At the DFT (PBE) level, cubic Ga4AsP3 [P-43m] shows a volume of 21.9 Å³/atom.
At the SevenNet-0 (machine-learned potential) level, LiVF4 [I41/a] shows a volume of 10.4 Å³/atom.
At the DFT (LDA) level, hexagonal Hg3Li [P63/mmc] shows a volume of 19.3 Å³/atom.
According to PET-OMat-S (machine-learned potential), monoclinic PbSn2Ge8Si3 [Cm] has a volume of 25.7 Å³/atom.
At the Vashishta (force field) level, alpha-cristobalite silicon dioxide [P41212] shows a volume of 13.5 Å³/atom. Experimentally, SiO2 (P41212) has a volume of 14.27 Å³/atom (296 K, diffraction).
According to DFT (PBE), rhombohedral AlIn2BO6 [R32] has a volume of 11.7 Å³/atom.
According to r²SCAN+D3(BJ), monoclinic Zr2SSe3 [Cm] has a volume of 24.9 Å³/atom.
According to DFT (LDA), AuSn2 [Fm-3m] has a volume of 24.2 Å³/atom. Experimentally, AuSn2 (Pbca) has a volume of 23.88 Å³/atom (diffraction).
At the DFT (r2SCAN) level, cubic Ti4CaBa3O12 [Im-3m] shows a volume of 12.4 Å³/atom.
According to DFT (PBEsol), zinc-blende HfC [F-43m] has a volume of 15.6 Å³/atom.
At the DFT (PBEsol) level, orthorhombic W3Nb2 [Fmmm] shows a volume of 16.3 Å³/atom.
According to DFT (r2SCAN), MoSi2-type AlAu2 has a volume of 16.4 Å³/atom.